At the PBE level, Se at the Cl position (Se_Cl) (site 2 of 2) in RbCsO6Cl2 in No. 160 (on 1 of 6 sublattice sites) shows an a-axis length of 6.280 Å, a c of 18.84 Å, an average distance from the dopant site to its 3 nearest neighbors of 1.685 Å and a volumetric strain based on volume per atom of 1.409 %.

At the r2SCAN level, In3As2Sb in P3m1 shows an a-axis length of 4.427 Å and a c of 10.86 Å.

At the PBEsol level, ordered GaP0.8As0.2 in No. 8 shows an a-axis length of 12.85 Å, a length of lattice vector b of 3.879 Å and a c of 9.492 Å.

At the r2SCAN level, HfZr3N4 in Cmmm shows an a-axis length of 6.469 Å, a length of lattice vector b of 9.141 Å and a c of 3.228 Å.

At the r2SCAN level, rock-salt TiC in No. 225 shows an a-axis length of 4.333 Å. Experiment gives it a = 4.324 Å (X-ray diffraction).

According to PBEsol, Co substituting for Cu in Ni3Cu3Sn2 in P-6m2 (11.1% Co) has an a-axis length of 5.323 Å, a c of 4.223 Å, an average distance from the dopant site to its 12 nearest neighbors of 2.619 Å and a volumetric strain based on volume per atom of -0.745 %.

At the PBEsol level, Cd substituting for Tl in Tl2BiSbTe4 in P-1 (1 in 8) shows an a-axis length of 4.452 Å, a length of lattice vector b of 7.765 Å, a c of 7.979 Å, an average distance from the dopant site to its 6 nearest neighbors of 3.158 Å and a volumetric strain based on volume per atom of -1.825 %.

At the PBE level, Ti at the Ta position (Ti_Ta) in Mo4TaSc in No. 216 (on 1 of 4 sublattice sites) shows an a-axis length of 7.502 Å, an average distance from the dopant site to its 16 nearest neighbors of 3.146 Å and a volumetric strain based on volume per atom of 0.021 %.

According to PBE, Zr substituting for Ti in B11 TiAu in P4/nmm (1 in 16) has an a-axis length of 3.363 Å, a c of 6.128 Å, an average distance from the dopant site to its 14 nearest neighbors of 3.045 Å and a volumetric strain based on volume per atom of 1.188 %.

According to r2SCAN+rVV10, Ge2Sb2S5 in No. 164 has an a-axis length of 3.849 Å, a c of 15.53 Å, a volumetric mass density of 4.576 g/cm³, an avg. NN distance rNN of 2.671 Å and a mean interlayer spacing ⟨d⟩ of 15.53 Å.

According to PBEsol, Ge at the Al position (Ge_Al) in AlInMn in No. 69 (Ge doping level: 12.5%) has an a-axis length of 5.502 Å, a length of lattice vector b of 8.390 Å, a c of 9.164 Å, an average distance from the dopant site to its 10 nearest neighbors of 2.808 Å and a volumetric strain based on volume per atom of -0.605 %.

At the r2SCAN level, a free-standing 2D crystal of Tl2O shows an a-axis length of 3.530 Å and an out-of-plane distance between the outermost atoms of 3.030 Å.